First-principles data

DFT-HSE06 run on Al₄GeHfO₁₀ [Amm2, no. 38], at 10 gigapascals finished: lattice parameter a = 9.683 angstrom, b lattice parameter = 3.547 angstrom, c-axis lattice parameter = 9.277 angstrom, ρ = 5.410 g cm⁻³, mean nearest-neighbor separation = 1.825 angstrom, shortest center-to-vertex distance in the Al coordination polyhedron = 1.771 angstrom
DFT-r2SCAN run on K₂Pb₂O₃ [I2₁3, no. 199] finished: lattice parameter a = 8.448 angstrom, ρ = 5.955 g cm⁻³, mean nearest-neighbor separation = 2.367 angstrom, average distance from K to its 6 nearest neighbors = 2.876 angstrom; vs measured: a = 8.419 Å (diffraction), density 5.98 g/cm³ (cubic)
r2SCAN+D3(BJ) run on VSn₂S₃Se₃ [R3, no. 146] finished: lattice parameter a = 6.409 angstrom, c-axis lattice parameter = 17.51 angstrom, ρ = 4.971 g cm⁻³, mean nearest-neighbor separation = 2.473 angstrom, shortest center-to-vertex distance in the Se coordination polyhedron = 2.637 angstrom, maximum first-shell bond length around selenium = 2.649 angstrom
DFT-r2SCAN run on PtNiCuAl₃ [P3m1, no. 156] finished: lattice parameter a = 4.187 angstrom, c-axis lattice parameter = 5.155 angstrom, ρ = 8.451 g cm⁻³, mean nearest-neighbor separation = 2.518 angstrom, shortest center-to-vertex distance in the Pt coordination polyhedron = 2.555 angstrom, maximum first-shell bond length around platinum = 2.600 angstrom